First-principles data

compound	space group	case	functional	remark	result	experiment
Hf3TiIn	Imm2, No. 44	-	DFT-r2SCAN	-	lowest optical phonon at the zone centre (negative if imaginary) 53.25 cm⁻¹	-
Cs2Al2P2S	C2/m	+2% biaxial strain in the (001) plane	DFT-PBEsol	-	volume 27.9 Å³ per atom	-
NaRhSe2	P-3m1, No. 164	-	DFT-PBEsol	doubtful	static permittivity 17.5	-
Ir2Mg3	P-3m1, No. 164	-	DFT-PBEsol	-	lowest optical phonon at the zone centre (negative if imaginary) 93.06 cm⁻¹	-
Nb6InSn	Pm-3, No. 200	+1% [001] uniaxial strain	r²SCAN+rVV10	-	volume 18.6 Å³ per atom	-
Pb2AlNbO6	Fm-3m, No. 225	using the Ba2AlNbO6 cell parameters	N12-SX	-	theoretical smallest direct gap 3.969 eV	-
Y2PtP	Amm2	-	DFT-r2SCAN	-	electron-phonon coupling constant λ 0.304; electrons' mean free path at 300 K 7.872 nm	-
KIn4	I4/mmm	-	optB88-vdW	-	theoretical band gap 0.00 eV	-
ordered Cd0.25Zn0.75Se	P-4m2, No. 115	+1.5% (110) biaxial strain	DFT-HSE06	-	theoretical smallest direct gap 1.888 eV; energy relative to the unstrained cell 2.343 meV/atom; mean in-plane stress, positive in tension 1.008 GPa	Cd0.25Zn0.75Se (alloy, F-43m): band gap = 2.46 eV (film, 15 K, photoluminescence)
HfNi2Si2	I4/mmm, No. 139	-1% [001] uniaxial strain	DFT-r2SCAN	-	mean transverse strain 0.412 %	-
CdBeSeTe	P3m1, No. 156	-	DFT-PBEsol	-	energy of formation -0.41 eV per atom	-
CaIn2S3O	Cm, No. 8	using the CaBi2S3O cell parameters	DFT-HSE06	-	theoretical smallest direct gap 2.325 eV	-
iron disilicide (FeSi2)	P4_2/mnm, No. 136	using the FeGe2 cell parameters	DFT-PBEsol	-	lowest optical phonon at the zone centre (negative if imaginary) 149.6 cm⁻¹	-
CaIrGe3	I4mm, No. 107	-	rev-vdW-DF2	doubtful: it includes the strain energy of another functional's geometry	energy of formation -0.43 eV per atom	-
Be2Sn2PAs3	C2, No. 5	-1.5% (001) biaxial strain	DSH	-	theoretical band gap 1.32 eV	-
FrBa2F5	I4/mmm, No. 139	-	MS0	-	volume 22.8 Å³ per atom	-